Cd2B2O5 (P-1): calculated and measured properties

Volume
- lab: 11.68 Å³/atom (293 K, diffraction)
- calculated, HSE06: 11.82 Å³/atom
- calculated, PBEsol: 11.73 Å³/atom
- calculated, MACE-MPA-0 (machine-learned potential): 12.31 Å³/atom
- calculated, PET-OMAD-S (machine-learned potential): 11.7 Å³/atom
- calculated, r2SCAN: 11.71 Å³/atom
- calculated, r2SCAN+rVV10: 11.55 Å³/atom
- calculated, PBE: 12.25 Å³/atom
- calculated, r2SCANh: 11.63 Å³/atom